{"formula": "P3N3Cl3F3", "sg": "No. 36", "xc": "r2SCAN+D4", "theoretical band gap [eV]": 5.9}
{"formula": "Cs3Se2S", "sg": "No. 189", "xc": "HSE06", "theoretical band gap [eV]": 1.9}
{"formula": "Be2SiO4", "sg": "No. 148", "xc": "HSE06", "theoretical band gap [eV]": 7.9, "experimental value": "band gap 8.5 eV (single crystal, 300 K, estimate from VUV reflection and luminescence excitation spectra)"}
{"formula": "Si3H8O(OH)2", "sg": "No. 1", "xc": "HSE06", "theoretical band gap [eV]": 6.9}
{"formula": "KCuMnS2", "sg": "No. 66", "xc": "PBE", "theoretical band gap [eV]": 1.4}
{"formula": "CuIn8Sn", "sg": "No. 123", "xc": "r2SCAN", "theoretical band gap [eV]": 0.0}
{"formula": "YIrGa", "sg": "No. 189", "case": "non-spin-polarized", "xc": "r2SCAN", "theoretical band gap [eV]": 0.0}
{"formula": "ZrNbB4", "sg": "Immm", "xc": "r2SCAN", "theoretical band gap [eV]": 0.0}
{"formula": "Cu2CdGeS4", "sg": "Cmc21", "xc": "HSE06", "theoretical band gap [eV]": 1.4, "experimental value": "Cu2CdGeS4 (orthorhombic, Pmn21): band gap 2.05 eV"}
{"formula": "Mg2TiO4", "sg": "No. 91", "xc": "r2SCANh", "theoretical band gap [eV]": 4.9}
{"formula": "CuFeGe2N4", "sg": "No. 7", "xc": "HSE06", "theoretical band gap [eV]": 2.1}
{"formula": "Ba4Fe3TiO12", "sg": "No. 8", "xc": "r2SCANh", "theoretical band gap [eV]": 1.5}
{"formula": "HgZn2F6", "sg": "Pmn21", "xc": "HSE06", "theoretical band gap [eV]": 3.2}
{"formula": "orthorhombic BaSiO3", "xc": "r2SCAN", "theoretical band gap [eV]": 5.4}
{"formula": "CoMnPN3", "sg": "No. 9", "xc": "HSE06", "theoretical band gap [eV]": 2.6}
{"formula": "MnO3Cl", "sg": "No. 36", "xc": "HSE06", "theoretical band gap [eV]": 3.0}